First-principles data

Compound & Symmetry & Case & Method & Remark & top zone-centre optical mode [cm^-1] & lab value \\
\hline
zinc-blende ZnSe & F-43m & - & Stillinger-Weber (force field) & without LO-TO splitting & 338 & highest zone-centre phonon 207 cm⁻¹ (zincblende, Raman scattering) \\
hexagonal Na3Bi & P63/mmc & - & SevenNet-l3i5 (machine-learned potential) & without LO-TO splitting & 170 & - \\
3R-MoS2 & - & under +1.5% shear between [0001] and [11-20] & SevenNet-l3i5+D3(BJ) (machine-learned potential) & without LO-TO splitting & 460 & unstrained MoS2 (P63/mmc): highest zone-centre phonon 470 cm⁻¹ (300 K, infrared reflectivity) \\
In4Te2SeS & P3m1, trigonal & - & PET-OMAD-S+D3(BJ) (machine-learned potential) & without LO-TO splitting & 246 & - \\
LiAlNi4Se8 & F-43m & - & SevenNet-l3i5 (machine-learned potential) & without LO-TO splitting & 337 & - \\
H2ZnO2 & - & 2D sheet, both in-plane lattice constants changed by +1% & PET-OMat-S (machine-learned potential) & without LO-TO splitting & 3785 & - \\
GeSi3 & C2 & - & MACE-MPA-0 (machine-learned potential) & without LO-TO splitting & 405 & Si0.75Ge0.25 (diamond-type random alloy, Fd-3m): highest zone-centre phonon 502 cm⁻¹ (film, 300 K, Raman scattering) \\
HfZr2S6 & P-3m1, trigonal & - & MACE-MPA-0 (machine-learned potential) & without LO-TO splitting & 328 & - \\